First-principles data

Heusler MnRh2Al(110) slab, 4.2 Å thick layer
functional: DFT (PBEsol)
net magnetic moment: 1.0 μB/atom

tetragonal Ca2PdZn3Al4 [#115], neutral point defect Va_Al (site 1 of 3), 30 atoms per supercell, pure elements as reference
functional: HSE06 hybrid DFT
remark: doubtful: it includes the strain energy of another functional's geometry
formation energy: 1.6 eV

cubic V3Zn2N [#213], neutral point defect Zn_V, 24 atoms per supercell, pure elements as reference
functional: HSE06 hybrid DFT
remark: doubtful: it includes the strain energy of another functional's geometry
formation energy: 2.5 eV

monoclinic La2CeSn3Bi6 [#12]
functional: rMS-RPBEl
remark: doubtful: it includes the strain energy of another functional's geometry
energy of mixing from LaSnBi2 and CeSnBi2 in the P4/mmm structure: -0.105 meV/atom

orthorhombic ZnVO3(100) slab [#62], 5.1 Å thick layer
functional: HSE06 hybrid DFT
largest spin moment on one atom: 0.796 μB

rhombohedral YBiO3 [#161], point defect Si_Bi, substituted fraction x = 1/6
functional: r2SCAN meta-GGA
net spin moment of the cell: 1 μB
largest spin moment on one atom: 0.297 μB

gahnite (ZnAl2O4), point defect Pt_Al, substituted fraction x = 1/8
functional: DFT (PBEsol)
theoretical gap between filled and empty levels: 0.264 eV

monoclinic Co2Ni5Pd [#6]
functional: MACE-MPA-0 (machine-learned potential)
transverse speed of sound in a polycrystal: 3.231 km/s
elastic Debye temperature: 474.5 K

tetragonal ordered Mg0.5Zn0.5O [#113], neutral point defect Va_O (next to 3 Mg and 1 Zn), cell size N_atoms = 32
functional: B3LYP
theoretical widest gap near the Fermi level: 2.543 eV
theoretical gap between filled and empty levels: 2.543 eV
experiment: Mg0.5Zn0.5O (alloy, P63mc): band gap = 4.5 eV (film)

Zr3Fe2Rh, (110)-oriented slab, slab thickness ca. 9 Å, Miller indices {110} in the underlying cubic lattice, Ru substitution at the outermost Fe positions
functional: HSE06 hybrid DFT
theoretical band gap: 0.0 eV

tetragonal Y4Ge2N [#139]
functional: r2SCAN meta-GGA
density of states within about 0.4 eV of the Fermi level: 0.597 states/eV per atom

NiSn4 [P4/nbm], (100) surface, 12.5 Å film
functional: DFT (PBEsol)
density of states within about 0.2 eV of the Fermi level: 0.544 states/eV per atom